First-principles data

According to PET-OMat-S (machine-learned potential), ordered Hg₀.₅Zn₀.₅S (P3m1) has an average volume per atom of 23.4 A^3/atom.
According to GGA-PBEsol, intermetallic Mo₃Ni (Pm3̄m) has a lattice parameter a of 3.826 Å, a ρ of 10.28 g/cc and a ⟨dNN⟩ of 2.705 Å.
According to GGA-PBEsol, Hg3 S1 Se5 Zn3 (P3m1) has a ρ of 6.770 g/cc, a ⟨dNN⟩ of 2.500 Å, a lattice parameter a of 4.106 Å and a mean bond length between the Hg site and its 4 nearest neighbours of 2.620 Å.
According to GGA-PBEsol, alpha-PbO2-type stannic oxide (remark: doubtful) has an average volume per atom of 11.9 A^3/atom. In the lab, SnO2 (P42/mnm) shows a volume of 11.92 Å³/atom (diffraction).
At the MACE-MPA-0+D3(BJ) (machine-learned potential) level, Y2OSe2 (Pnma) shows a ΔHf of -2.60 eV/atom.
According to PET-OMat-S (machine-learned potential), ordered InSb₀.₆As₀.₄ (I4̄m2) ((001) biaxial strain, ε∥ = -2.25%, ε⊥ = 0) has an E_strain of 10.47 meV atom⁻¹ and a mean in-plane normal stress in the tension-positive convention of -2.277 GPa.
At the GGA-PBEsol level, 4H-zinc sulphide (biaxial ε∥ = -0.75%, (0001) plane) shows a strain along the (0001) plane normal of 0.491 %.
According to PET-OMat-S (machine-learned potential), As1 O8 P1 Pb3 (R3m) (at a pressure of 8 GPa) has an average volume per atom of 13.4 A^3/atom.
At the LDA level, intermetallic CoNi₂Al₃ (P4/mmm) ((001) biaxial strain, ε∥ = +2%, ε⊥ = 0) shows a density of electronic states g(E) within roughly 0.4 eV on either side of the Fermi level of 0.505 states/eV per atom, a spin polarization near EF of 2.44 %, a maximum atom-resolved spin moment of 0.210 μB, an E_strain of 10.82 meV atom⁻¹ and a mean in-plane normal stress in the tension-positive convention of 7.286 GPa.
At the Stillinger-Weber (force field) level, ordered CdS₀.₄Se₀.₂Te₀.₄ (R3m) shows a wavenumber of the lowest-lying optical phonon at the Brillouin zone centre (negative if imaginary) of 36.13 cm-1.
At the LDA level, bcc indium shows a density of electronic states g(E) within roughly 0.2 eV on either side of the Fermi level of 0.436 states/eV per atom, a Fermi-surface average of vF of 15.66 10⁵ m/s, an elastic constant C11 of 49.47 GPa, an elastic constant C12 of 52.24 GPa and an elastic constant C44 of 11.13 GPa.
According to HSE06@PBE, Ruddlesden-Popper barium orthoplumbate (at a pressure of 5 GPa) has a calculated energy band gap of 2.47 eV. Experiment gives Ba2PbO4 (tetragonal, I4/mmm) at ambient pressure a band gap of 1.7 eV (powder).